First-principles data

## hexagonal RhNb<sub>2</sub>C [#194]
r²SCAN results
formation energy from the elements: -0.50 eV atom⁻¹

## CsMnP [P4/nmm]
r²SCAN results
net spin moment: 0.00 μB/atom

## β-HfNBr
r²SCAN results
average volume per atom: 19.0 Å^3/atom
measured: HfNBr (Pmmn): volume 21.12 Å³/atom (diffraction)

## trigonal Co<sub>3</sub>TiHf<sub>2</sub>As<sub>3</sub> [#156]
r²SCAN results
average volume per atom: 15.5 Å^3/atom